First-principles data

1. monoclinic potassium chlorate: PBEsol volume 17 Å^3/atom [measured: volume 17.05 Å³/atom (diffraction)]
2. Cs3Nb2AsSe11 in Cc: r2SCANh unit cell dimension a 15.439 Å, b 14.127 Å, lattice parameter c 10.356 Å, angle between the a and c axes 97.62 °
3. chalcopyrite cadmium tin phosphide in No. 122: rVV10 longitudinal acoustic velocity (v_L) 4.50 km s⁻¹, transverse sound velocity v_t 2.43 km s⁻¹, Debye characteristic temperature 268 K [measured: Debye temperature 264 K (chalcopyrite)]
4. β-triniobium octabromide: r2SCAN+D3 (remark: the highest polar mode's) TO(Γ) frequency 302 cm-1
5. rock-salt europium selenide: vdW-DF-cx volume 27 Å^3/atom [measured: volume 29.66 Å³/atom (diffraction)]
6. Pb₄(BO₃)₂(SO₄) in No. 14: LDA calculated min. direct gap 3.12 eV [measured: band gap 4.03 eV (monoclinic)]
7. Cu2SnS3 in Cc: revPBE+D3 unit cell dimension a 6.579 Å, b 11.391 Å, lattice parameter c 6.599 Å, angle between the a and c axes 109.71 ° [measured: a = 6.653, b = 11.537, c = 6.665 Å (single crystal, single-crystal X-ray diffraction, on the paper's own axes)]
8. KTaO3 in Pm-3m: B3LYP (remark: the highest polar mode's) TO(Γ) frequency 517 cm-1